Computed values

cubic CsPbBr₃; GGA-PBEsol; bulk elastic modulus 22 GPa; vs experimental value: CsPbBr3 (orthorhombic perovskite, Pnma): bulk modulus 17.5 GPa (300 K, high-pressure synchrotron powder XRD)
FeCo₂Ni (P6̄m2); PET-OMat-S (machine-learned potential); bulk elastic modulus 150 GPa
Ni₄GeSi₃ (Pm); PET-OMat-S (machine-learned potential); bulk elastic modulus 156 GPa
Pb₃Ge₅ (Pmm2); PET-OMat-S (machine-learned potential); bulk elastic modulus 39 GPa
TiSiN₂O (Cc); MACE-MPA-0 (machine-learned potential); bulk elastic modulus 77 GPa
2H-AlP; GGA-PBEsol; bulk elastic modulus 87 GPa; vs experimental value: AlP (F-43m): bulk modulus 95 GPa
ZrHf3Si8 (C222); SevenNet-l3i5 (machine-learned potential); bulk elastic modulus 115 GPa
CdO (Fm-3m); GGA-PBE (remark: doubtful); bulk elastic modulus 127 GPa; vs experimental value: bulk modulus 147 GPa (powder, high-pressure X-ray diffraction)
InGaN₂ (P4̄m2); WC; bulk elastic modulus 149 GPa
BaSrRu₂O₆ (P4/mmm); MACE-MPA-0 (machine-learned potential); bulk elastic modulus 165 GPa
Mg₄ZnO₅ (I4/m); PBE+D3(BJ); bulk elastic modulus 157 GPa
Li₂AuSn (F4̄3m); PET-MAD-S 1.6 (machine-learned potential); bulk elastic modulus 62 GPa
PtAgCu₂ (R3m); EAM (force field); bulk elastic modulus 142 GPa
HfTi₂IrSi₄ (Pm); MACE-MPA-0 (machine-learned potential); bulk elastic modulus 134 GPa
Hf3CN2 (P2/m); PET-OMAD-S (machine-learned potential); bulk elastic modulus 252 GPa
AlSb; GGA-PBEsol; bulk elastic modulus 54 GPa; vs experimental value: bulk modulus 57 GPa (zincblende, EDXD)
HfTi₂Ni₂Si₃ (Pm); PET-OMat-S (machine-learned potential); bulk elastic modulus 125 GPa
Co4GeTi (P-6m2); MACE-MPA-0 (machine-learned potential); bulk elastic modulus 199 GPa
wurtzite InP; GGA-PBE; bulk elastic modulus 60 GPa; vs experimental value: InP (cubic, F-43m): bulk modulus 71 GPa
Mn₆SiGeC₂ (P4/mmm); MACE-MPA-0 (machine-learned potential); bulk elastic modulus 110 GPa
CdCl2-type NiCl₂ (R3̄m); vdW-DF-cx; bulk elastic modulus 30 GPa; vs experimental value: bulk modulus 25.3 GPa
PtAs2 (C2/c); PET-OMat-S (machine-learned potential); bulk elastic modulus 85 GPa; vs experimental value: PtAs2 (cubic pyrite, Pa-3): bulk modulus 224 GPa (powder, synchrotron X-ray diffraction in diamond anvil cell)
beta′-AgZn (Pm3̄m); r²SCAN; bulk elastic modulus 110 GPa
SnSiO₄ (I4̄m2); GGA-PBE; bulk elastic modulus 160 GPa
In₂GaPAs₂ (I4̄m2); PET-OMat-S+D3(BJ) (machine-learned potential); bulk elastic modulus 61 GPa
Sn2Pb4Se3Te3 (Cm); MACE-MPA-0 (machine-learned potential); bulk elastic modulus 29 GPa
Cu₂NiSn (F4̄3m); PET-OMat-S (machine-learned potential); bulk elastic modulus 128 GPa
W (Im-3m); GGA-PBE; bulk elastic modulus 305 GPa; vs experimental value: bulk modulus 323 GPa (bcc)
fluorite-type BaBr₂; PET-MAD-S 1.6 (machine-learned potential); bulk elastic modulus 25 GPa; vs experimental value: BaBr2 (Pnma): bulk modulus 38.6 GPa
KCuF₂ (P4/mmm); SevenNet-l3i5 (machine-learned potential); bulk elastic modulus 43 GPa
Cd2SSe (R-3m); r²SCAN; bulk elastic modulus 76 GPa
Nb₄AsP₃ (Cm); MACE-MPA-0 (machine-learned potential); bulk elastic modulus 203 GPa